DFT (PBEsol) predicts that Au2 K6 S1 Se3 (space group No. 146) has a G_H of 8.40 GPa, an E_Hill of 22.00 GPa, a highest zone-center phonon frequency of the computed cell of 335.9 cm^-1, an energy of mixing ΔE_mix (reference states: K3AuSe2 and K3AuS2, both in space group R-3c) of 1.284 meV per atom, a Poisson's ratio (Voigt–Reuss–Hill average) of 0.310 and an isotropic aggregate V_P of 2.858 km s⁻¹. PET-OMat-S (machine-learned potential) gives Cd2Si2AsN3 (space group C2) (remark: doubtful: it relaxed to a cell whose proportions differ from the given one's by over 8%) a volume of 15.6 A^3/atom. DFT (PBEsol) predicts that Bi1 Ca4 N1 Te1 (space group No. 63) has an electron effective mass of 0.27 mₑ. SOGGA predicts that As1 In4 P2 Sb1 (space group No. 156) (remark: without LO-TO splitting) has an ω_max(Γ) of 314 cm^-1. DFT (LDA) predicts that Y3NiAl4 (space group Im-3m) (remark: doubtful: the cell and its end members may not have kept one structure) has an energy of mixing ΔE_mix (reference states: YAl and NiAl, both in space group Pm-3m) of 320.8 meV per atom. DFT (LDA) predicts that Ba2 O6 Sb1 Tl1 (space group No. 87) (under 12 GPa pressure) has a calculated smallest direct gap of 1.246 eV. DFT (r2SCAN) gives Cd2 Hg1 S2 Se1 (space group No. 119) a D_calc of 5.869 g/cm³, an average nearest-neighbour interatomic distance of 2.574 Å, a unit-cell edge length a of 4.242 Å, a unit-cell edge length c of 17.88 Å and an avg. NN distance at the Hg site (4 neighbors) of 2.577 Å. revTPSS gives Ge2 Si2 W1 Zr1 (space group No. 99) a calculated band gap of 0.00 eV. PET-OMAD-S (machine-learned potential) gives La2 Pt1 Sn3 (space group No. 44) (remark: without LO-TO splitting) an ω_max(Γ) of 223 cm^-1. DFT (PBEsol) predicts that Al5 As6 In2 Sb1 (space group No. 160) (remark: without LO-TO splitting) has an ω_max(Γ) of 362 cm^-1. When CaF2 (Fm-3m) is measured, the volume is 13.58 Å³/atom (diffraction). AFQMC gives CaF2 (calcium fluoride) (space group No. 225) a volume of 13.5 A^3/atom. DFT (r2SCAN) gives Cd1 Cu2 Se1 Sn1 Te3 (space group No. 8) (uniaxial strain ∥ [010]: -1.5%) a volume of 28.6 A^3/atom. HSE12s predicts that Cr1 Mo1 V2 (space group No. 216) ((001) plane strained biaxially by +1.5%) has a calculated band gap of 0.00 eV. hybrid DFT (HSE06) gives Cd1 Hg2 Se5 Zn2 (space group No. 119) (+2% biaxial (001) strain at constant perpendicular cell length) a calculated band gap of 0.87 eV. DFT (PBEsol) gives As3 Bi3 Ga1 In5 (space group No. 156) a second-order elastic constant C33 of 79.32 GPa, a second-order elastic constant C44 of 15.37 GPa, a Poisson's ratio (Voigt–Reuss–Hill average) of 0.328, an isotropic aggregate V_P of 3.199 km s⁻¹, a shear sound speed (polycrystalline) of 1.618 km s⁻¹ and an elastic Debye temperature θ_D of 170.3 K. DFT (r2SCAN) predicts that Be2CuScTe4 (space group I-42m) (remark: without LO-TO splitting) has an ω_max(Γ) of 447 cm^-1.